Simulation summary

formula; symmetry; case; functional; remark; result; experiment
Na2PdBr5; P-1; -; r²SCAN+rVV10; -; E_form -1.1 eV/atom; -
NiBO₃; R3̄, rhombohedral; -; r²SCAN+rVV10; -; "density 4.79 g/cm^3; signed distance to the hull of all other phases (positive above) 28 meV per atom; cohesive energy 5.78 eV/atom"; -
Hf2NbO5N; Cc; -; HSE06; -; theoretical bandgap 4.0 eV; -
K₂Sc₂GeSe₅; R3m, rhombohedral; -; r²SCAN+rVV10; without LO-TO splitting; highest phonon wavenumber at q = 0 (without LO–TO splitting) 298 1/cm; -
Li₂PtO₃ (lithium platinate); C2/m, monoclinic; NM calculation; r²SCAN; -; "density 7.59 g/cm^3; cohesive energy 4.29 eV/atom"; -
Ni₃GeAs₅; Pmn2₁, orthorhombic; -; r²SCAN; -; "density 7.12 g/cm^3; signed distance to the hull of all other phases (positive above) 13 meV per atom; cohesive energy 3.83 eV/atom; N(EF) 0.26 per eV per atom"; -
Fe₄Rh₃Pd; Im3̄m, cubic; -; r²SCAN; -; E_form -0.2 eV/atom; -
Ba₃SiO₄I₂; C2/c, monoclinic; -; PBE; -; cell volume per atom 27 Å³/atom; -
Fe9Co4Si3; Fm-3m; -; r²SCAN; -; net magnetization 1.7 μB per atom; -
BN (boron nitride); Imm2, orthorhombic; -; r²SCAN; -; "density 1.28 g/cm^3; signed distance to the hull of all other phases (positive above) 84 meV per atom; cohesive energy 6.79 eV/atom"; "BN (phase not stated): cohesive energy = 6.68 eV per atom (heats of formation); BN (zincblende, F-43m): density = 3.489 g/cm³ (theoretical density from lattice)"
FeOsO₄; P2₁/c, monoclinic; -; r²SCAN+U; -; "maximum local magnetic moment 3.93 μ_B; μ0M 0.00 T; ferromagnetic stabilization energy relative to the lowest competing magnetic order -69.8 meV per magnetic atom"; -
Cs2Sr4I9; P-1; -; r²SCAN+rVV10; -; cell volume per atom 44 Å³/atom; -
CaPb₂F₆; P3̄, trigonal; -; r²SCAN; -; "density 7.01 g/cm^3; signed distance to the hull of all other phases (positive above) 42 meV per atom; cohesive energy 4.52 eV/atom"; -
CaWO₄ (calcium tungstate); I4₁/a, tetragonal; -; PBE; -; net magnetization 0.0 μB per atom; -
PbIF; P4/nmm; -; r²SCAN; -; net magnetization 0.0 μB per atom; -
Mo₃O₅; C2/c, monoclinic; -; r²SCAN+U; -; cell volume per atom 12 Å³/atom; -
RhMoCl₆; P2/c, monoclinic; -; r²SCAN+rVV10; -; "density 3.78 g/cm^3; signed distance to the hull of all other phases (positive above) 4 meV per atom; cohesive energy 3.56 eV/atom"; -
CuW₃TeI₅; P1̄, triclinic; -; r²SCAN+rVV10; -; theoretical bandgap 1.7 eV; -
Cu₂WCl₆; P2₁/c, monoclinic; -; r²SCAN; -; cell volume per atom 23 Å³/atom; -
ordered Ga₀.₂₅Al₀.₇₅N; P3m1, trigonal; -; HSE06; -; theoretical minimum direct band gap 4.70 eV; Ga0.25Al0.75N (alloy, wurtzite, P63mc): band gap = 5.25 eV (film, 300 K, deep-UV photoluminescence)
Lu₂Fe₂Ga₁₁; P4/mmm, tetragonal; -; r²SCAN; -; "current spin polarization along the optimal direction 0.0 %; max. AM spin splitting 0.00 eV; average altermagnetic (AM) splitting of opposite-spin bands 0.000 eV; energy of the lowest non-altermagnetic order relative to the lowest altermagnetic order -16.2 meV per magnetic atom"; -
TiO₂ (titanium dioxide); C2/m, monoclinic; -; r²SCAN; -; cell volume per atom 13 Å³/atom; TiO2 (P42/mnm): volume = 10.41 Å³/atom (diffraction)
Mn₂F₅; P1̄, triclinic; -; r²SCAN+U; -; "density 3.65 g/cm^3; signed distance to the hull of all other phases (positive above) -5 meV per atom"; Mn2F5 (phase not stated): density = 3.93 g/cm³ (powder, X-ray density from the cell, X-ray diffraction)
ordered Rb₀.₄Na₀.₆N₃; P1̄, triclinic; -; r²SCAN; -; E_form -0.1 eV/atom; -
CuNiO2; Cmcm; -; r²SCAN; -; cell volume per atom 10 Å³/atom; -
LaAuO₂; Cmcm, orthorhombic; -; r²SCAN+rVV10; -; cell volume per atom 17 Å³/atom; -
W₂Cl₇; C2, monoclinic; -; r²SCAN+U+rVV10; -; theoretical bandgap 0.7 eV; -
RhIrPt; P4mm, tetragonal; -; r²SCAN; -; net magnetization 0.0 μB per atom; -
Rb₂Mn₃Te₄; P4₂/mcm, tetragonal; -; r²SCAN+rVV10; -; cell volume per atom 33 Å³/atom; -
Si3P5H7; P1; -; r²SCAN; -; cell volume per atom 19 Å³/atom; -
Ba₃In₂O₄Te₂; Amm2, orthorhombic; -; r²SCAN+rVV10; -; E_form -2.0 eV/atom; -
BaFe2Se4; I4/m; -; HSE06; -; theoretical bandgap 2.0 eV; -